Calculated properties

antimony tritelluride (R-3m, #166)
functional: PBE+D3(BJ)
lattice parameter along the a axis: 4.273 Å
c-axis length: 29.81 Å
D_calc: 6.618 g/cm3
mean nearest-neighbor separation: 3.035 Å
experimental value: a = 4.265, c = 30.444 Å (powder X-ray diffraction), density 6.5 g/cm³ (300 K)

Ga1 In1 N6 Sc4 (C2/m, #12), -3% biaxial strain parallel to (001)
functional: GGA-PBE
lattice parameter along the a axis: 15.94 Å
b lattice parameter: 3.113 Å
c-axis length: 5.666 Å
D_calc: 5.569 g/cm3
mean nearest-neighbor separation: 2.163 Å
shortest N–X distance (X in the first shell): 2.124 Å

C3 Ge1 Sn4 (P3m1, #156)
functional: rev-vdW-DF2
lattice parameter along the a axis: 3.702 Å
c-axis length: 12.80 Å
D_calc: 6.375 g/cm3
mean nearest-neighbor separation: 2.262 Å
shortest C–X distance (X in the first shell): 2.209 Å
longest C bond length in the first coordination shell: 2.247 Å

Ag6 Ga1 Sn1 (Pmm2, #25), -1.5% biaxial strain parallel to (001)
functional: GGA-PBEsol
lattice parameter along the a axis: 4.613 Å
b lattice parameter: 5.762 Å
c-axis length: 5.143 Å
D_calc: 10.15 g/cm3
mean nearest-neighbor separation: 2.834 Å
shortest Sn–X distance (X in the first shell): 2.872 Å

TiO2 (P42/nmc), at 2 GPa
functional: GGA-PBE
lattice parameter along the a axis: 3.387 Å
c-axis length: 5.244 Å
D_calc: 4.409 g/cm3
mean nearest-neighbor separation: 1.896 Å
experimental value: TiO2 (phase not stated) at ambient pressure: density 4.26 g/cm³ (theoretical density)

Ga1 O3 Sc1 (R32, #155)
functional: GGA-PBE
lattice parameter along the a axis: 5.210 Å
c-axis length: 14.11 Å
D_calc: 4.885 g/cm3
mean nearest-neighbor separation: 2.016 Å
shortest Sc–X distance (X in the first shell): 2.044 Å
longest Sc bond length in the first coordination shell: 2.223 Å

lithium indium telluride (R3m, #160), -1% biaxial strain parallel to (0001)
functional: GGA-PBEsol
lattice parameter along the a axis: 4.462 Å
c-axis length: 21.89 Å
D_calc: 4.975 g/cm3
mean nearest-neighbor separation: 2.692 Å
shortest In–X distance (X in the first shell): 2.674 Å
longest In bond length in the first coordination shell: 2.878 Å
experimental value: unstrained LiInTe2 (tetragonal, I-42d): density 4.87 g/cm³

N3 Nb1 Ta1 V1 (Pm, #6)
functional: r²SCAN
lattice parameter along the a axis: 4.988 Å
b lattice parameter: 2.893 Å
c-axis length: 8.434 Å
D_calc: 10.01 g/cm3
mean nearest-neighbor separation: 2.159 Å
conventional unit cell angle β: 90.01 degrees

CdZnO2 (Cm), +0.75% biaxial strain in the (001) plane
functional: GGA-PBE
lattice parameter along the a axis: 12.74 Å
b lattice parameter: 3.470 Å
c-axis length: 8.223 Å
D_calc: 5.936 g/cm3
mean nearest-neighbor separation: 2.075 Å
shortest O–X distance (X in the first shell): 2.006 Å

O8 Si3 Ti1 (R3m, #160)
functional: LDA
lattice parameter along the a axis: 5.351 Å
c-axis length: 26.82 Å
D_calc: 1.948 g/cm3
mean nearest-neighbor separation: 1.622 Å
shortest Si–X distance (X in the first shell): 1.598 Å
longest Si bond length in the first coordination shell: 1.625 Å

NiAs-type MoN (P63/mmc)
functional: GGA-PBE
lattice parameter along the a axis: 2.858 Å
c-axis length: 5.678 Å
D_calc: 9.089 g/cm3
mean nearest-neighbor separation: 2.177 Å
shortest N–X distance (X in the first shell): 2.177 Å
longest N bond length in the first coordination shell: 2.177 Å
experimental value: MoN (hexagonal): density 9.18 g/cm³ (theoretical (full) density)

Al2 Mg3 N4 (C2/c, #15), [100] axis strained uniaxially by +1.2%
functional: r²SCAN
lattice parameter along the a axis: 9.983 Å
b lattice parameter: 7.198 Å
c-axis length: 5.432 Å
D_calc: 3.112 g/cm3
mean nearest-neighbor separation: 1.970 Å
shortest Mg–X distance (X in the first shell): 2.130 Å
experimental value: unstrained Al2 Mg3 N4 (hexagonal): density 3.05 g/cm³

sodium zinc orthosilicate (Pc, #7), +2.4% biaxial strain parallel to (001)
functional: r²SCAN
lattice parameter along the a axis: 5.355 Å
b lattice parameter: 5.577 Å
c-axis length: 8.629 Å
D_calc: 3.323 g/cm3
mean nearest-neighbor separation: 1.841 Å
shortest Si–X distance (X in the first shell): 1.640 Å
experimental value: Na2ZnSiO4 (Pc): a = 5.24 Å (diffraction, on the paper's own axes); unstrained Na2ZnSiO4 (Pc): density 3.4 g/cm³ (single crystal)

K1 Li1 O6 Ta2 (R3, #146), -0.75% biaxial strain parallel to (0001)
functional: GGA-PBEsol
lattice parameter along the a axis: 5.500 Å
c-axis length: 13.93 Å
D_calc: 6.880 g/cm3
mean nearest-neighbor separation: 2.016 Å
shortest O–X distance (X in the first shell): 1.922 Å
longest O bond length in the first coordination shell: 2.133 Å

Fe1 Mn2 O3 (P2/m, #10), -1.5% biaxial strain parallel to (001)
functional: GGA-PBE
lattice parameter along the a axis: 5.293 Å
b lattice parameter: 3.059 Å
c-axis length: 7.692 Å
D_calc: 5.700 g/cm3
mean nearest-neighbor separation: 2.165 Å
shortest Mn–X distance (X in the first shell): 2.142 Å

Ca1 Li1 N1 (Pnma, #62)
functional: GGA-PBEsol
lattice parameter along the a axis: 8.413 Å
b lattice parameter: 3.630 Å
c-axis length: 5.486 Å
D_calc: 2.420 g/cm3
mean nearest-neighbor separation: 2.183 Å
shortest Li–X distance (X in the first shell): 2.067 Å
experimental value: a = 8.493, b = 3.682, c = 5.55 Å (powder X-ray diffraction, on the paper's own axes)

PX-phase lead titanium oxide, +2% biaxial strain parallel to (001)
functional: GGA-PBEsol
lattice parameter along the a axis: 12.64 Å
c-axis length: 3.735 Å
D_calc: 6.750 g/cm3
mean nearest-neighbor separation: 1.917 Å
shortest Ti–X distance (X in the first shell): 1.773 Å
longest Ti bond length in the first coordination shell: 1.937 Å
experimental value: unstrained PbTiO3 (tetragonal, P4mm): density 7.94 g/cm³ (calculated from crystal structure); unstrained PbTiO3 (I4/m): a = 12.385, c = 3.82 Å (293 K, diffraction)

Ge3 Ni4 Si1 (Pm, #6), -2.4% biaxial strain parallel to (100)
functional: GGA-PBEsol
lattice parameter along the a axis: 5.408 Å
b lattice parameter: 3.350 Å
c-axis length: 5.538 Å
D_calc: 7.956 g/cm3
mean nearest-neighbor separation: 2.307 Å
shortest Si–X distance (X in the first shell): 2.257 Å

Cd3 Cu3 P4 (P-42m, #111), at 4 GPa
functional: GGA-PBE
lattice parameter along the a axis: 5.770 Å
c-axis length: 5.656 Å
D_calc: 5.748 g/cm3
mean nearest-neighbor separation: 2.426 Å
shortest Cu–X distance (X in the first shell): 2.325 Å
longest Cu bond length in the first coordination shell: 2.331 Å

antifluorite cuprous telluride
functional: GGA-PBE
lattice parameter along the a axis: 6.176 Å
D_calc: 7.183 g/cm3
mean nearest-neighbor separation: 2.674 Å
d_min(Cu–any atom): 2.674 Å
experimental value: a = 6.11 Å (anti-CaF2 type); Cu2Te (hexagonal, P6/mmm): density 7.34 g/cm³

C2 Co3 Fe3 Zn2 (P4mm, #99), -2% biaxial strain parallel to (001)
functional: GGA-PBEsol
lattice parameter along the a axis: 3.632 Å
c-axis length: 7.496 Å
D_calc: 8.381 g/cm3
mean nearest-neighbor separation: 1.977 Å
shortest C–X distance (X in the first shell): 1.816 Å
longest C bond length in the first coordination shell: 1.884 Å

Cu2 Ru4 Ta3 Ti3 (P-3m1, #164), +1.2% biaxial strain parallel to (0001)
functional: r²SCAN
lattice parameter along the a axis: 4.429 Å
c-axis length: 10.68 Å
D_calc: 11.14 g/cm3
mean nearest-neighbor separation: 2.649 Å
shortest Ti–X distance (X in the first shell): 2.623 Å
longest Ti bond length in the first coordination shell: 3.140 Å

SrLa2Sn3O9 (P-3m1)
functional: GGA-PBEsol
lattice parameter along the a axis: 5.880 Å
c-axis length: 7.239 Å
D_calc: 6.632 g/cm3
mean nearest-neighbor separation: 2.202 Å
shortest O–X distance (X in the first shell): 2.045 Å
longest O bond length in the first coordination shell: 2.124 Å

Mg1 S2 Sn1 (P4mm, #99)
functional: rev-vdW-DF2
lattice parameter along the a axis: 4.908 Å
c-axis length: 4.054 Å
D_calc: 3.522 g/cm3
mean nearest-neighbor separation: 2.552 Å

Sc5Al2N7 (C2/m)
functional: GGA-PBEsol
lattice parameter along the a axis: 10.21 Å
b lattice parameter: 3.079 Å
c-axis length: 9.329 Å
D_calc: 4.296 g/cm3
mean nearest-neighbor separation: 2.144 Å
conventional unit cell angle β: 96.38 degrees

SbInNi2O6 (R3), +3% biaxial strain in the (0001) plane
functional: GGA-PBEsol
lattice parameter along the a axis: 5.360 Å
c-axis length: 13.51 Å
D_calc: 6.666 g/cm3
mean nearest-neighbor separation: 2.049 Å
shortest In–X distance (X in the first shell): 2.133 Å
longest In bond length in the first coordination shell: 2.294 Å
experimental value: unstrained SbInNi2O6 (trigonal corundum-related Ni3TeO6 type, R3): a = 5.217, c = 14.017 Å (295 K, hexagonal setting, X-ray powder diffraction)

NaHg3 (Pm-3m)
functional: GGA-PBEsol
lattice parameter along the a axis: 4.530 Å
D_calc: 11.16 g/cm3
mean nearest-neighbor separation: 3.203 Å

Mo1 Nb1 S4 (P2/m, #10), at 1 GPa
functional: PBE+D3(BJ)
lattice parameter along the a axis: 5.665 Å
b lattice parameter: 3.236 Å
c-axis length: 5.601 Å
D_calc: 5.128 g/cm3
mean nearest-neighbor separation: 2.427 Å
average Mo-site bond length (6 nearest neighbors): 2.421 Å

Se1 Te3 Zr2 (P3m1, #156), [1-100] axis strained uniaxially by +1.2%
functional: rVV10
lattice parameter along the a axis: 3.944 Å
c-axis length: 27.36 Å
D_calc: 5.849 g/cm3
mean nearest-neighbor separation: 2.883 Å
shortest Zr–X distance (X in the first shell): 2.740 Å
longest Zr bond length in the first coordination shell: 3.004 Å

hexagonal chromium disilicide, [0001] axis strained uniaxially by +2%
functional: GGA-PBEsol
lattice parameter along the a axis: 4.348 Å
c-axis length: 6.442 Å
D_calc: 5.108 g/cm3
mean nearest-neighbor separation: 2.487 Å
shortest Cr–X distance (X in the first shell): 2.488 Å
longest Cr bond length in the first coordination shell: 2.513 Å
experimental value: unstrained CrSi2 (C40, P6222): a = 4.429, c = 6.372 Å (as cast, x-ray powder diffraction); unstrained CrSi2 (P6222): density 4.94 g/cm³

Ge2SeCTe5 (P3m1)
functional: rev-vdW-DF2
lattice parameter along the a axis: 4.003 Å
c-axis length: 16.37 Å
D_calc: 6.389 g/cm3
mean nearest-neighbor separation: 2.767 Å

Ni4GeSi3 (R3), +1% biaxial strain in the (0001) plane
functional: GGA-PBEsol
lattice parameter along the a axis: 6.427 Å
c-axis length: 7.814 Å
D_calc: 6.981 g/cm3
mean nearest-neighbor separation: 2.366 Å
shortest Ni–X distance (X in the first shell): 2.355 Å
longest Ni bond length in the first coordination shell: 2.845 Å